DFT-r2SCAN run on cubic magnesium stannide finished: volume = 25.8 Å³ per atom; vs measured: volume 25.73 Å³/atom (diffraction)
SevenNet-l3i5 (machine-learned potential) run on Cs₃ZnCl₅ [I4/mcm, no. 140], +1% uniaxial strain along [100] finished: volume = 36.6 Å³ per atom; vs measured: unstrained Cs3ZnCl5 (I4/mcm): volume 34.39 Å³/atom (292 K, diffraction)
DFT-PBE run on NaCl-type magnesium selenide finished: volume = 20.8 Å³ per atom
DFT-PBE run on cubic cadmium selenide [F4̄3m, no. 216] finished: volume = 29.9 Å³ per atom; vs measured: CdSe (P63mc): volume 28.05 Å³/atom (diffraction)